First-principles data

[HSE06] CaCu2O2 (I41/amd): calculated least direct gap = 2.75 eV
[r2SCAN] Fe3Co4Ge2 (P-3m1): shear modulus = 93 GPa, Young's modulus = 238 GPa
[r2SCAN] SrAu3Ga4 (P4/mmm), (113) facet: surface energy = 0.85 J/m²
[AMSET without the carriers' screening of phonons (r2SCAN's bands fitted to HSE06's, with spin-orbit coupling)] BiGa2S4 (P4/nnc): share of polar phonons in the pure crystal's scattering of electrons at 900 K = 95 %, ratio of the best axis's peak power factor with electrons at 900 K by AMSET to the worst axis's at that doping = 1.4, peak power factor with electrons at 900 K by AMSET along the best axis = 1.1 μW/(cm K²), conductivity with 10¹⁹ electrons per cm³ at 900 K by AMSET = 1 S/cm, mobility with 10¹⁹ electrons per cm³ at 900 K by AMSET = 0.0 cm²/(V s)
[r2SCAN] Rb3MgH5 (I4/mcm): formation energy = -0.30 eV per atom
[HSEsol] Cd4BeTe5 (I-4): electronic permittivity = 7.23, lowest optical vibration at Γ = 48 cm⁻¹, highest vibration at Γ, with the longitudinal shift = 440 cm⁻¹
[r2SCAN] La2FeO6 (P-1): magnetic moment = 0.00 μB per atom
[r2SCAN] Ta2ZnGa2Al3 (P-4m2): formation energy = -0.29 eV per atom
[r2SCAN+rVV10] Ca3CdO4 (Pmmn): shear modulus = 31 GPa, Young's modulus = 85 GPa
[r2SCAN] TmRhGe (Pnma): rise of the highest Raman-active line for 1% of linear compression = 12.8 cm⁻¹
[r2SCAN+rVV10] Sn4Se3S (Pmn21): calculated band gap = 0.45 eV; vs experiment: Sn4Se3S (alloy, Pnma): band gap 0.94 eV (300 K)
[r2SCAN] Ti2V2O7 (P-1): magnetic moment = 0.00 μB per atom
[r2SCAN] Sc2Al3 (Fdd2): resistivity at 300 K of a square wire 8 nm wide in r2SCAN, with any correction for spin-orbit coupling = 49.4 μΩ cm, Drude lifetime of the electrons at 300 K in r2SCAN, with any correction for spin-orbit coupling = 11.2 fs, phonon-limited resistivity at 77 K by Ziman's formula = 5.56 μΩ cm, plasma energy in r2SCAN, with any correction for spin-orbit coupling = 3.21 eV, rise of the phonon-limited resistivity with temperature at 300 K in r2SCAN, with any correction for spin-orbit coupling = 0.378 % per K, ratio of the highest to the lowest resistivity by direction in r2SCAN, with any correction for spin-orbit coupling = 1.72
[first-order quasi-harmonic phonons in HSE06 (with r2SCAN's k-mesh correction)] Lu2WO6 (P2/c): volume at 300 K with vibrations by HSE06 = 12.10 Å³ per atom, share of the positive part of the expansion at 300 K that modes with a negative Grüneisen parameter cancel, by HSE06 = 0.00 %; vs experiment: volume 11.96 Å³/atom (300 K, diffraction)
[HSE06] 3R-AgScO2: volume = 13.8 Å³ per atom
[r2SCAN] Ta3Al (Cmcm): spin polarisation of the current, negative for the minority spin = 0.00 %, lowest plasma frequency of any direction = 2.61 eV, highest plasma frequency of any direction = 3.22 eV, resistivity times mean free path = 23.4 10⁻¹⁶ Ω m², resistivity times mean free path, along the best axis = 19.6 10⁻¹⁶ Ω m², resistivity times mean free path, along the worst axis = 27.3 10⁻¹⁶ Ω m²
[HSE06 with spin-orbit coupling] rhombohedral Sb2Te3 (R-3m): inversion energy by HSE06 (negative if inverted) = -0.25 eV, band gap by HSE06 with spin-orbit coupling = 0.18 eV, topological band gap by HSE06 = 0.18 eV
[r2SCAN] La2Zr2O5S2 (I4/mmm): formation energy = -3.41 eV per atom
[full matrix elements in PBEsol, on HSE06's bands] BaPr2PdO5 (P4/mbm): electron mobility from full matrix elements = 1.7 cm²/(V s)
[revTPSS] Sc2TiPt3 (P4/mmm): magnetic moment = 0.00 μB per atom
[r2SCAN] Ca4CdSe5 (R3m): electronic permittivity by r2SCAN = 4.14
[an index that was given by hand] Lu2Mn2O7 (Fd-3m), gap: HSE06, wavelength: 193, period: 100, width: 30, height: 150 (remark: with an index that was given by hand): wire-grid extinction ratio at 193 nm = 28.2 dB, wire-grid transmittance at 193 nm = 31 %, film's refractive index n at 193 nm = 2.00, film's extinction coefficient k at 193 nm = 1.01
[r2SCAN+DMFT at 600 K with a fixed double counting, paramagnetic, with an assumed rate for phonons] Hf2TaMn3 (P63/mmc), double counting: fixed, bands: r2scan, kelvin: 600 (remark: with mostly assumed scattering): paramagnet's resistivity at 600 K by DMFT = 65 μΩ cm, paramagnet's Seebeck coefficient at 600 K by DMFT = 16 μV/K
[r2SCAN+rVV10] In8As7P (F-43m): formation energy = -0.36 eV per atom